Sr2MnPd3Sb4 (P-4m2) by r2SCAN meta-GGA => magnetization M 0.00 Bohr magnetons per atom
InCr3Te3 (P6_3/m) by r2SCAN meta-GGA => magnetization M 0.00 Bohr magnetons per atom
Sr3BiMn2Ti2O12 (C2/m) by r2SCAN+U => magnetization M 0.00 Bohr magnetons per atom
CrSn(PO4)2 (P2_1/m) by r2SCAN+U => magnetization M 0.00 Bohr magnetons per atom
Tl2Ba2PbCu2O8 (I4/mmm) by r2SCAN meta-GGA => magnetization M 0.00 Bohr magnetons per atom
Fe2NiIr6 (P42/mnm) by r2SCAN meta-GGA => magnetization M 0.00 Bohr magnetons per atom
KAgBeF5 (C2/c) by r2SCAN meta-GGA => magnetization M 0.00 Bohr magnetons per atom
C14H8ClCuN5O4 (Cc) by r2SCAN+rVV10 => magnetization M 0.03 Bohr magnetons per atom
K3NiOs2O9 (P-3m1) by r2SCAN+U => magnetization M 0.00 Bohr magnetons per atom
Cr4AlGeC2 (P-6m2) by r2SCAN meta-GGA => magnetization M 0.00 Bohr magnetons per atom
Cs2AgPuI6 (C2/m) by r2SCAN+rVV10 => magnetization M 0.50 Bohr magnetons per atom
MgCrCl4 (C2/c) by r2SCAN+U+rVV10 => magnetization M 0.00 Bohr magnetons per atom
rokühnite (FeCl2·2H2O) by r2SCAN+U+rVV10 => magnetization M 0.00 Bohr magnetons per atom; vs experiment: saturation moment per atom = 0.4722 μB (in a saturating field, 4 K, static-field magnetization)
Y5Zr (Cmmm) by r2SCAN meta-GGA => magnetization M 0.00 Bohr magnetons per atom
Ti3Mn2Pt (P4/mmm) by r2SCAN meta-GGA => magnetization M 0.00 Bohr magnetons per atom
Ag4BiF10 (I4/m) by r2SCAN meta-GGA => magnetization M 0.20 Bohr magnetons per atom
CrCo5 (C2/m) by r2SCAN meta-GGA => magnetization M 0.88 Bohr magnetons per atom
NaTl2TiBr6 (P-1) by r2SCAN+U+rVV10 => magnetization M 0.10 Bohr magnetons per atom
Ti4MnSb2 (I4/mcm) by r2SCAN meta-GGA => magnetization M 0.13 Bohr magnetons per atom
2H-TaSe2 (P63/mmc) by r2SCAN+rVV10 => magnetization M 0.00 Bohr magnetons per atom
La2MgFeC (P4/mmm) by r2SCAN meta-GGA => magnetization M 0.00 Bohr magnetons per atom
V(SO4)2 (P1) by r2SCAN+U => magnetization M 0.09 Bohr magnetons per atom
V2CoNi (P4/mmm) by r2SCAN meta-GGA => magnetization M 0.00 Bohr magnetons per atom
orthorhombic BiMnO3 by r2SCAN+U => magnetization M 0.80 Bohr magnetons per atom; vs experiment: BiMnO3 (perovskite): saturation moment per atom = 0.72 μB